When RaTiO$_{3}$ in Pm$\bar{3}$m is calculated with DFT-r2SCAN, the calculated VBM–CBM gap is 2.05 eV.
We ran r²SCAN+D3(BJ) on As$_{2}$OS$_{2}$ in P1 and found that its electron effective mass m* is 0.32 m_e.
When TiRu$_{3}$Al$_{2}$ in Cmmm is calculated with DFT (LDA) (remark: doubtful: it includes the strain energy of another functional's geometry), the ΔH$_{f}$ is -0.71 eV/atom.
We ran DFT-r2SCAN on Ag2In2Zr2Te5Se in Pm and found that its highest phonon frequency at q = 0 for the cell used in the calculation is 204.0 1/cm and its ΔH$_{mix}$ relative to AgInZrTe$_{3}$ (P21/m) and AgInZrSe$_{3}$ (P21/m) is 3.982 meV per atom.
When CaBiO2I in I4mm is calculated with DFT-r2SCAN (remark: without LO-TO splitting), the ω$_{max}$(Γ) is 445 1/cm.
When K in Im$\bar{3}$m ((001) in-plane biaxial strain of -2%) is calculated with DFT (LDA), the atomic volume is 57.6 Å^3/atom. In experiments on unstrained K (Im-3m), the volume is 72.23 Å³/atom (78 K, diffraction).
We ran LC-ωPBE on ZrS$_{3}$ in P2$_{1}$/m (+1.5% uniaxial deformation along [100]) and found that its calculated smallest direct gap is 6.907 eV. In the lab, unstrained ZrS3 (ZrSe3 type, P21/m) shows a smallest direct gap of 2.57 eV (single crystal, E perpendicular to b, optical absorption).
We ran PET-MAD-S 1.6 (machine-learned potential) on BaMgAg$_{2}$Si in I$\bar{4}$m2 (at the lattice parameters of BaMgAg$_{2}$Al) (remark: without LO-TO splitting) and found that its ω$_{max}$(Γ) is 210 1/cm.